First-principles data

In experiments on CaMoO4 (I41/a), the volume is 12.99 Å³/atom (298 K, diffraction). According to PET-MAD-S 1.6 (machine-learned potential), scheelite-type calcium molybdate has a mean atomic volume of 13.0 Å³/atom.

When PtSe2 (P-3m1) is measured, the volume is 20.18 Å³/atom (diffraction). At the r2SCAN+rVV10 level, rhombohedral platinum diselenide (R3̄m, rhombohedral) shows a mean atomic volume of 22.0 Å³/atom.

According to GGA-PBEsol, tetragonal La1 Pd4 Sn2 (I4/mcm, tetragonal) has a mean atomic volume of 19.5 Å³/atom.

As measured, Zn2In2S5 (R3m) has a volume of 22.00 Å³/atom (diffraction). At the BEEF-vdW level, Zn2In2S5 (R3m) shows a mean atomic volume of 23.2 Å³/atom.

Experimentally, Ag1 Bi1 Sr1 (P63/mmc) has a volume of 29.10 Å³/atom (diffraction). At the SevenNet-l3i5 (machine-learned potential) level, cubic Ag1 Bi1 Sr1 (F4̄3m, cubic) shows a mean atomic volume of 31.2 Å³/atom.

In the lab, TiRuSi (Ima2) shows a volume of 14.16 Å³/atom (diffraction). According to GGA-PBEsol, TiRuSi (Pnma) has a mean atomic volume of 14.2 Å³/atom.

According to MACE-MPA-0 (machine-learned potential), rhombohedral ordered ZnS₀.₇₅Te₀.₂₅ (R3m, rhombohedral) has a mean atomic volume of 22.3 Å³/atom.

According to r²SCAN, monoclinic Hf2 Ni1 P1 (P2₁/m, monoclinic) has a mean atomic volume of 16.1 Å³/atom.

At the GGA-PBEsol level, orthorhombic Ba1 Cu2 Si1 (Pmmn, orthorhombic) shows a mean atomic volume of 20.4 Å³/atom.

According to PET-OMat-S (machine-learned potential), tetragonal Fe1 La1 Sn3 (I4mm, tetragonal) has a mean atomic volume of 24.6 Å³/atom.

According to GGA-PBEsol, hexagonal Ir1 Sb1 (P6₃/mmc, hexagonal) has a mean atomic volume of 19.3 Å³/atom.

According to r²SCAN, monoclinic Co5 Ir1 Ti1 V5 (Cm, monoclinic) has a mean atomic volume of 12.6 Å³/atom.

At the HSE level, Cd3S2O (Cc) shows a mean atomic volume of 22.0 Å³/atom.

According to PET-OMat-S (machine-learned potential), hexagonal C1 V1 Zr2 (P6₃/mmc, hexagonal) has a mean atomic volume of 16.3 Å³/atom.

At the PET-MAD-S 1.6 (machine-learned potential) level, tetragonal ordered Cs₀.₅K₀.₅MgAs (P4mm, tetragonal) shows a mean atomic volume of 29.4 Å³/atom.

According to HSE, cubic Li1 O12 Sr4 Ta3 (Im3̄m, cubic) has a mean atomic volume of 13.0 Å³/atom.

According to DFT-LDA, trigonal Al6 Nb4 Rh1 Ru1 (P3̄m1, trigonal) has a mean atomic volume of 15.0 Å³/atom.

According to r²SCAN, tetragonal Ru3 Ta5 (P4/mmm, tetragonal) has a mean atomic volume of 16.3 Å³/atom.

At the r²SCAN level, monoclinic Ag3 Au4 In2 (C2/m, monoclinic) shows a mean atomic volume of 18.3 Å³/atom.

At the HSE level, monoclinic In1 N5 Sc2 Y2 (C2, monoclinic) shows a mean atomic volume of 12.9 Å³/atom.

At the HSE level, triclinic C4 N7 P1 Zn4 (P1, triclinic) shows a mean atomic volume of 14.6 Å³/atom.

At the GGA-PBEsol level, monoclinic ordered Zn₀.₅Cd₂.₅BeS₂Te₂ (Cm, monoclinic) shows a mean atomic volume of 25.5 Å³/atom.

At the GGA-PBEsol level, Ti4NiCu3 (Pmm2) shows a mean atomic volume of 13.6 Å³/atom.

At the GGA-PBEsol level, Hf6Fe5Ni (Immm) shows a mean atomic volume of 15.0 Å³/atom.